Computed values

Calculations on β-trisilicon tetranitride (P63 starting geometry) with PBE (remark: doubtful: it includes the strain energy of another functional's geometry) yield an energy of formation of -1.10 eV per atom. Experiment gives Si3N4 (P63/m) a formation enthalpy of -828 kJ/mol (powder, 298.15 K, fluorine combustion calorimetry).